DFT results

According to PBEsol+D3(BJ), a sheet of In2SeS (two layers, parallel, S over Se) (remark: doubtful) has an E_vac − E_VBM of 5.7 eV.

At the GFN1-xTB (tight binding) level, SnGeSi6 [P3m1] (2 + 2 superlattice) shows a mean atomic volume of 23 Å³ per atom.

According to HSE06@PBE, a 2D form of MoSTe (remark: doubtful) has an E_vac − E_VBM of 6.1 eV.

At the WC level, wurtzite mercury telluride shows a mean atomic volume of 35 Å³ per atom. When HgTe (F-43m) is measured, the volume is 33.50 Å³/atom (diffraction).

At the SevenNet-0 (machine-learned potential) level, Y₂HfTiC₈ [Pmmm] (superlattice with a 1 + 1 repeat) shows a mean atomic volume of 10 Å³ per atom.

At the DFT (PBEsol) level, PdRuCo₈ [P2/m] (superlattice with a 1 + 1 repeat) shows a mean atomic volume of 11 Å³ per atom.

At the SevenNet-0 (machine-learned potential) level, Cd₂ZnS₂Te [Imm2] shows a mean atomic volume of 27 Å³ per atom.

According to SevenNet-0 (machine-learned potential), In₂SbAs [P3m1] (superlattice with a 3 + 3 repeat) has a mean atomic volume of 33 Å³ per atom.